First-principles data

Na₂VO₃ (sodium vanadium oxide) (space group #36), on the lattice of Na2SiO3 by GGA-PBE => net moment 0.17 μB per atom
C15b MgGdNi₄ by GGA-PBEsol => net moment 1.13 μB per atom
Ru-Ni compound Ru₅Ni₃ (space group #229) by WC => net moment 0.08 μB per atom
VReSe₄ (vanadium rhenium selenide) (space group #187), on the lattice of WReSe4 by PBE+D3(BJ) => net moment 0.18 μB per atom
MnNiZn2Te4 (space group Pmm2), +2% biaxial strain in the (001) plane by GGA-PBEsol (remark: doubtful: the k-mesh, or the interpolation on it, may be too coarse) => net moment 0.41 μB per atom
Co-Pt-Ni compound Co₂PtNi₂ (space group #160), +2.4% biaxial strain in the (0001) plane by r²SCAN => net moment 1.12 μB per atom
HgCr2S4 (space group Fd-3m) by revTPSS => net moment 0.86 μB per atom [measured: saturation moment per atom 0.8571 μB (2 K, SQUID magnetometry)]
Ta-Co compound TaCo₇ (space group #123) by r²SCAN => net moment 1.17 μB per atom
CrC (chromium monocarbide) (space group #139), on the lattice of CrN by GGA-PBE => net moment 0.00 μB per atom
ordered VSe₁.₅Te₀.₅ (space group #156) by PBE+D3(BJ) => net moment 0.23 μB per atom
Dy-Pt-Bi compound DyPtBi (space group #216), +1% biaxial strain in the (001) plane by LDA (VWN) (remark: doubtful: the cells may be in different spin or electronic states, so their differences needn't come from the stated change) => net moment 1.61 μB per atom
VSeTe, free-standing 2D crystal by GGA-PBE => net moment 0.31 μB per atom
TaCoCu (space group Cmcm) by GGA-PBE => net moment 0.20 μB per atom
Mo-Co-Al compound MoCo₂Al (space group #123) by r²SCAN (remark: doubtful: it relaxed to a cell whose proportions differ from the given one's by over 8%) => net moment 0.75 μB per atom
La₃Fe₇Si₂ (lanthanum iron silicide) (space group #194) by GGA-PBE => net moment 0.00 μB per atom
AuMnSb (gold manganese antimonide) (space group #129) by GGA-PBEsol => net moment 1.14 μB per atom